Simulation summary

formula & symmetry & system & method & remark & result & measured \\
\hline
triclinic Bi$_{5}$SbSe$_{2}$Te$_{7}$ & P1, No. 1 & neutral V$_{\mathrm{Bi}}$ (site 2 of 5), 30 atoms per supercell & HSE06+D3(BJ) & - & theoretical maximum gap around the Fermi energy 0.587 eV; theoretical HOMO-LUMO gap 0.000 eV & - \\
cubic ordered NaBr$_{0.25}$I$_{0.75}$ & Pm$\bar{3}$m, No. 221 & neutral Na$_{\mathrm{Br}}$, 32 atoms per supercell & HSE06 & - & theoretical maximum gap around the Fermi energy 3.402 eV; theoretical HOMO-LUMO gap 1.720 eV & - \\
trigonal Mg$_{2}$Zn$_{4}$SSe$_{5}$ & P3m1, No. 156 & - & r2SCAN+D3(BJ) & - & theoretical maximum gap around the Fermi energy 2.216 eV; theoretical HOMO-LUMO gap 2.216 eV & - \\
perovskite BaSnO$_{3}$ & - & - & HSEsol & - & theoretical maximum gap around the Fermi energy 2.408 eV; theoretical HOMO-LUMO gap 2.408 eV & band gap = 3.1 eV (perovskite) \\
tetragonal Rb$_{2}$KNbO$_{4}$ & I$\bar{4}$2m, No. 121 & Ba$_{\mathrm{K}}$, 1 of 4 replaced & PBEsol & - & theoretical maximum gap around the Fermi energy 2.982 eV; theoretical HOMO-LUMO gap 0.000 eV & - \\
tetragonal FrRb$_{3}$Se$_{2}$ & P$\bar{4}$m2, No. 115 & neutral V$_{\mathrm{Rb}}$ (site 1 of 3), 24 atoms per supercell & HSE12 & - & theoretical maximum gap around the Fermi energy 2.486 eV; theoretical HOMO-LUMO gap 0.000 eV; total spin moment m$_{s}$ of the cell 1 μ_B; maximum atom-resolved spin moment 0.196 μ_B & - \\
rhombohedral La$_{3}$YO$_{6}$ & R$\bar{3}$, No. 148 & Hf$_{\mathrm{Y}}$ (site 1 of 2), 1 of 4 replaced & r2SCAN+rVV10 & - & theoretical maximum gap around the Fermi energy 4.109 eV; theoretical HOMO-LUMO gap 0.000 eV & - \\
β-As$_{2}$Te$_{3}$ & R$\bar{3}$m, No. 166 & Ca$_{\mathrm{Te}}$ (6-fold site), 1 of 21 replaced & vdW-DF2 & - & theoretical maximum gap around the Fermi energy 0.488 eV; theoretical HOMO-LUMO gap 0.488 eV & undoped As2Te3 (amorphous): optical gap = 0.82 eV (298 K, Tauc extrapolation, optical absorption) \\
orthorhombic Ba$_{2}$CdS$_{3}$ & Pnma, No. 62 & - & HSE06 & - & theoretical maximum gap around the Fermi energy 3.187 eV; theoretical HOMO-LUMO gap 3.187 eV & - \\
orthorhombic EuBrI & Pnma, No. 62 & neutral V$_{\mathrm{Br}}$, 24 atoms per supercell & HISS & doubtful & theoretical maximum gap around the Fermi energy 2.668 eV & - \\
triclinic SrHgAs$_{2}$O$_{7}$ & P$\bar{1}$, No. 2 & S$_{\mathrm{O}}$ (site 3 of 7), 3.57% S-doped & r2SCAN0+SOC & - & theoretical maximum gap around the Fermi energy 3.739 eV; theoretical HOMO-LUMO gap 3.739 eV & - \\
trigonal BaCu$_{2}$SnS$_{4}$ & P3$_{1}$21, No. 152 & - & DD-r2SCANH & - & theoretical maximum gap around the Fermi energy 1.671 eV; theoretical HOMO-LUMO gap 1.671 eV & band gap = 1.96 eV (powder, 295 K, diffuse reflectance) \\
trigonal ScGa$_{4}$AlN$_{6}$ & P3m1, No. 156 & neutral Sc$_{\mathrm{Ga}}$ (site 1 of 4), 36 atoms per supercell & evGW0@r2SCAN & - & theoretical maximum gap around the Fermi energy 3.922 eV; theoretical HOMO-LUMO gap 3.922 eV & - \\
triclinic Ba$_{2}$Ag$_{2}$Se$_{3}$ & P$\bar{1}$, No. 2 & Pb$_{\mathrm{Ag}}$ (site 2 of 2), 1 of 8 replaced & HSE12 & - & theoretical maximum gap around the Fermi energy 1.146 eV; theoretical HOMO-LUMO gap 1.016 eV; total spin moment m$_{s}$ of the cell 1 μ_B; maximum atom-resolved spin moment 0.238 μ_B & - \\
monoclinic B$_{5}$P$_{2}$AsSb$_{2}$ & C2, No. 5 & Bi$_{\mathrm{Sb}}$, 1 of 8 replaced & B3PW91 & - & theoretical maximum gap around the Fermi energy 2.144 eV; theoretical HOMO-LUMO gap 2.144 eV & - \\
tetragonal CuBO$_{2}$ & I$\bar{4}$2d, No. 122 & Al$_{\mathrm{B}}$, 1 of 10 replaced & GW (G0W0@r2SCAN) & - & theoretical maximum gap around the Fermi energy 2.189 eV; theoretical HOMO-LUMO gap 2.189 eV & - \\
tetragonal Sr$_{4}$PbO$_{5}$ & I4, No. 79 & neutral Cu$_{\mathrm{i}}$, 30 atoms per supercell & r²SCAN & - & theoretical maximum gap around the Fermi energy 1.155 eV; theoretical HOMO-LUMO gap 0.568 eV & - \\
chalcopyrite CuGaTe$_{2}$ & - & Mn$_{\mathrm{Ga}}$, 1 of 10 replaced & LDA & doubtful: the moment doesn't fit the electron count, so bands are partly filled on this k-mesh & theoretical maximum gap around the Fermi energy 0.226 eV; theoretical HOMO-LUMO gap 0.000 eV & undoped CuGaTe2 (chalcopyrite, I-42d): band gap = 1.18 eV \\
tetragonal zircon BiVO4 & I41/amd & Li substituting for V, 12.5% Li & r2SCANh & - & theoretical maximum gap around the Fermi energy 1.119 eV; theoretical HOMO-LUMO gap 0.916 eV; total spin moment m$_{s}$ of the cell 2 μ_B; maximum atom-resolved spin moment 0.373 μ_B & - \\
monoclinic TlZnCl$_{3}$ & Cc, No. 9 & neutral Zn$_{\mathrm{Tl}}$, 30 atoms per supercell & PBEsol & - & theoretical maximum gap around the Fermi energy 2.087 eV; theoretical HOMO-LUMO gap 0.742 eV & - \\
orthorhombic Al$_{2}$SiO$_{5}$ & Pnnm, No. 58 & In$_{\mathrm{Si}}$, 1 of 4 replaced & revPBE0 & doubtful & theoretical maximum gap around the Fermi energy 3.746 eV & undoped Al2SiO5 (andalusite, Pnnm): band gap = 9.2 eV (300 K, normal-incidence specular reflectance) \\
orthorhombic In$_{2}$Ga$_{2}$P$_{3}$As & Amm2, No. 38 & Si$_{\mathrm{In}}$, 1 of 8 replaced & HSE06 & - & theoretical maximum gap around the Fermi energy 1.256 eV; theoretical HOMO-LUMO gap 0.000 eV & - \\
triclinic Ag$_{2}$Te$_{2}$Se & P$\bar{1}$, No. 2 & Mn$_{\mathrm{Ag}}$ (next to 3 Ag and 5 Te), 1 of 12 replaced & HISS & - & theoretical maximum gap around the Fermi energy 0.506 eV; theoretical HOMO-LUMO gap 0.000 eV; total spin moment m$_{s}$ of the cell 4 μ_B; maximum atom-resolved spin moment 4.536 μ_B & - \\
orthorhombic TaVO$_{5}$ & Pnma, No. 62 & C$_{\mathrm{O}}$ (site 3 of 4), 1 of 20 replaced & PBEsol & - & theoretical maximum gap around the Fermi energy 0.863 eV; theoretical HOMO-LUMO gap 0.863 eV & - \\
rhombohedral Mg$_{2}$InCr$_{3}$S$_{8}$ & R$\bar{3}$m, No. 166 & Ni$_{\mathrm{Cr}}$, 1 of 6 replaced & PBE0-1/3 & not the ground state & theoretical maximum gap around the Fermi energy 1.677 eV; theoretical HOMO-LUMO gap 1.677 eV; total spin moment m$_{s}$ of the cell 16 μ_B; maximum atom-resolved spin moment 3.014 μ_B & - \\
triclinic SrSiO$_{3}$ & P$\bar{1}$, No. 2 & Cr$_{\mathrm{Si}}$ (site 3 of 3), 1 of 6 replaced & HSE06 & - & theoretical maximum gap around the Fermi energy 4.007 eV; theoretical HOMO-LUMO gap 4.007 eV; total spin moment m$_{s}$ of the cell 2 μ_B; maximum atom-resolved spin moment 1.589 μ_B & - \\
LaScTl2Se4 & P2/m, no. 10 & Zn on the Tl site (site 2 of 2), 1 in 8 & PBEsol & - & theoretical maximum gap around the Fermi energy 0.434 eV; theoretical HOMO-LUMO gap 0.000 eV & - \\
monoclinic Ac$_{2}$MnNiO$_{6}$ & C2/m, No. 12 & neutral V$_{\mathrm{Ni}}$, 40 atoms per supercell & HSE06 & doubtful & theoretical maximum gap around the Fermi energy 1.002 eV & - \\
15R-SiC & R3m & Cd substituting for Si (site 5 of 5), 1 in 35 & HSE06 & - & theoretical maximum gap around the Fermi energy 2.007 eV; theoretical HOMO-LUMO gap 0.141 eV; total spin moment m$_{s}$ of the cell 2 μ_B; maximum atom-resolved spin moment 0.272 μ_B & undoped SiC (15R, R3m): band gap = 2.9 eV (300 K) \\
rhombohedral ordered In$_{0.75}$Ga$_{0.25}$Se & R3m, No. 160 & Sn$_{\mathrm{In}}$ (site 2 of 3), 1 of 12 replaced & HSE06+D3(BJ) & doubtful & theoretical maximum gap around the Fermi energy 0.495 eV; total spin moment m$_{s}$ of the cell 0.250 μ_B; maximum atom-resolved spin moment 0.041 μ_B & - \\
InAl5N5P & Cm & neutral N vacancy (site 2 of 5), 36-atom cell & HSE06 & - & theoretical maximum gap around the Fermi energy 0.406 eV; theoretical HOMO-LUMO gap 0.000 eV & - \\
barium nickelate & P63mc & substitutional chromium on the nickel site (Cr(Ni)), 1 in 6 & GW (G0W0@r2SCAN) & doubtful & theoretical maximum gap around the Fermi energy 1.708 eV & - \\